DFT results

## Ba3Co2RuO9 (space group Cm)
r²SCAN+U results
ratio of bulk to shear moduli (K/G): 1.96
longitudinal elastic wave velocity (v$_l$): 5.43 km s⁻¹
shear sound velocity: 2.99 km s⁻¹
average elastic wave velocity v$_m$: 3.33 km s⁻¹
Debye characteristic temperature: 420 K
minimum lattice thermal conductivity: 1.1 W m⁻¹ K⁻¹

## Tm$_2$Te$_3$ (thulium(III) telluride) (space group Fddd)
r²SCAN+rVV10 results
ratio of bulk to shear moduli (K/G): 1.48
longitudinal elastic wave velocity (v$_l$): 3.18 km s⁻¹
shear sound velocity: 1.90 km s⁻¹
average elastic wave velocity v$_m$: 2.10 km s⁻¹
Debye characteristic temperature: 195 K
minimum lattice thermal conductivity: 0.38 W m⁻¹ K⁻¹

## CdInBr$_3$ (space group Pnma)
r²SCAN+rVV10 results
ratio of bulk to shear moduli (K/G): 2.07
longitudinal elastic wave velocity (v$_l$): 2.60 km s⁻¹
shear sound velocity: 1.41 km s⁻¹
average elastic wave velocity v$_m$: 1.57 km s⁻¹
Debye characteristic temperature: 151 K
minimum lattice thermal conductivity: 0.32 W m⁻¹ K⁻¹

## Ti$_2$Pt$_9$Sn (space group P4/mmm)
DFT (r2SCAN) results
remark: metallic, and in good metals electrons carry most of the heat
ratio of bulk to shear moduli (K/G): 2.72
longitudinal elastic wave velocity (v$_l$): 4.52 km s⁻¹
shear sound velocity: 2.24 km s⁻¹
average elastic wave velocity v$_m$: 2.52 km s⁻¹
Debye characteristic temperature: 301 K
minimum lattice thermal conductivity: 0.81 W m⁻¹ K⁻¹

## MnGa$_4$ (space group Im$\bar{3}$m)
DFT (r2SCAN) results
remark: metallic, and in good metals electrons carry most of the heat
ratio of bulk to shear moduli (K/G): 1.34
longitudinal elastic wave velocity (v$_l$): 5.26 km s⁻¹
shear sound velocity: 3.22 km s⁻¹
average elastic wave velocity v$_m$: 3.55 km s⁻¹
Debye characteristic temperature: 409 K
minimum lattice thermal conductivity: 0.97 W m⁻¹ K⁻¹
lab value: Debye temperature = 389 K (cubic PtHg4 type, calorimetric, relaxation calorimetry)

## WMoNi$_2$P$_4$ (space group P$\bar{6}$m2)
DFT (r2SCAN) results
remark: metallic, and in good metals electrons carry most of the heat
ratio of bulk to shear moduli (K/G): 1.69
longitudinal elastic wave velocity (v$_l$): 6.70 km s⁻¹
shear sound velocity: 3.85 km s⁻¹
average elastic wave velocity v$_m$: 4.28 km s⁻¹
Debye characteristic temperature: 536 K
minimum lattice thermal conductivity: 1.4 W m⁻¹ K⁻¹

## Pt$_6$Zn$_2$B (space group Fm$\bar{3}$m)
DFT (r2SCAN) results
remark: metallic, and in good metals electrons carry most of the heat
ratio of bulk to shear moduli (K/G): 4.07
longitudinal elastic wave velocity (v$_l$): 4.19 km s⁻¹
shear sound velocity: 1.80 km s⁻¹
average elastic wave velocity v$_m$: 2.04 km s⁻¹
Debye characteristic temperature: 250 K
minimum lattice thermal conductivity: 0.74 W m⁻¹ K⁻¹

## CsC$_2$N$_2$I$_3$ (space group Pmmn)
r²SCAN+rVV10 results
ratio of bulk to shear moduli (K/G): 2.35
longitudinal elastic wave velocity (v$_l$): 2.10 km s⁻¹
shear sound velocity: 1.10 km s⁻¹
average elastic wave velocity v$_m$: 1.23 km s⁻¹
Debye characteristic temperature: 117 K
minimum lattice thermal conductivity: 0.25 W m⁻¹ K⁻¹

## Ta$_4$MnSi$_3$ (space group I4/mcm)
DFT (r2SCAN) results
remark: metallic, and in good metals electrons carry most of the heat
ratio of bulk to shear moduli (K/G): 1.85
longitudinal elastic wave velocity (v$_l$): 5.43 km s⁻¹
shear sound velocity: 3.04 km s⁻¹
average elastic wave velocity v$_m$: 3.39 km s⁻¹
Debye characteristic temperature: 408 K
minimum lattice thermal conductivity: 1.0 W m⁻¹ K⁻¹

## CsMnCl$_3$ (cesium manganese trichloride) (space group R$\bar{3}$m)
r²SCAN+U+rVV10 results
ratio of bulk to shear moduli (K/G): 1.80
longitudinal elastic wave velocity (v$_l$): 3.48 km s⁻¹
shear sound velocity: 1.97 km s⁻¹
average elastic wave velocity v$_m$: 2.19 km s⁻¹
Debye characteristic temperature: 216 K
minimum lattice thermal conductivity: 0.45 W m⁻¹ K⁻¹

## Gd(NO$_3$)$_3$ (space group P2$_1$/c)
r²SCAN+rVV10 results
ratio of bulk to shear moduli (K/G): 1.93
longitudinal elastic wave velocity (v$_l$): 3.58 km s⁻¹
shear sound velocity: 1.98 km s⁻¹
average elastic wave velocity v$_m$: 2.21 km s⁻¹
Debye characteristic temperature: 284 K
minimum lattice thermal conductivity: 0.78 W m⁻¹ K⁻¹

## MnTiS4 (space group P2/m)
r²SCAN+rVV10 results
ratio of bulk to shear moduli (K/G): 1.80
longitudinal elastic wave velocity (v$_l$): 4.45 km s⁻¹
shear sound velocity: 2.51 km s⁻¹
average elastic wave velocity v$_m$: 2.80 km s⁻¹
Debye characteristic temperature: 311 K
minimum lattice thermal conductivity: 0.74 W m⁻¹ K⁻¹

## Cu$_3$AuZn$_4$ (space group P4/mmm)
DFT (r2SCAN) results
remark: metallic, and in good metals electrons carry most of the heat
ratio of bulk to shear moduli (K/G): 3.96
longitudinal elastic wave velocity (v$_l$): 4.21 km s⁻¹
shear sound velocity: 1.83 km s⁻¹
average elastic wave velocity v$_m$: 2.07 km s⁻¹
Debye characteristic temperature: 260 K
minimum lattice thermal conductivity: 0.78 W m⁻¹ K⁻¹

## ZnInGaTeS$_3$ (space group P1)
r²SCAN+rVV10 results
ratio of bulk to shear moduli (K/G): 1.93
longitudinal elastic wave velocity (v$_l$): 4.04 km s⁻¹
shear sound velocity: 2.24 km s⁻¹
average elastic wave velocity v$_m$: 2.49 km s⁻¹
Debye characteristic temperature: 255 K
minimum lattice thermal conductivity: 0.56 W m⁻¹ K⁻¹

## BaMn(CO$_3$)$_2$ (barium manganese carbonate) (space group R$\bar{3}$)
r²SCAN+U results
ratio of bulk to shear moduli (K/G): 2.82
longitudinal elastic wave velocity (v$_l$): 5.18 km s⁻¹
shear sound velocity: 2.54 km s⁻¹
average elastic wave velocity v$_m$: 2.85 km s⁻¹
Debye characteristic temperature: 361 K
minimum lattice thermal conductivity: 1.0 W m⁻¹ K⁻¹

## Ca$_4$Rh (space group I4$_1$/amd)
DFT (r2SCAN) results
remark: metallic, and in good metals electrons carry most of the heat
ratio of bulk to shear moduli (K/G): 1.68
longitudinal elastic wave velocity (v$_l$): 4.32 km s⁻¹
shear sound velocity: 2.49 km s⁻¹
average elastic wave velocity v$_m$: 2.76 km s⁻¹
Debye characteristic temperature: 254 K
minimum lattice thermal conductivity: 0.49 W m⁻¹ K⁻¹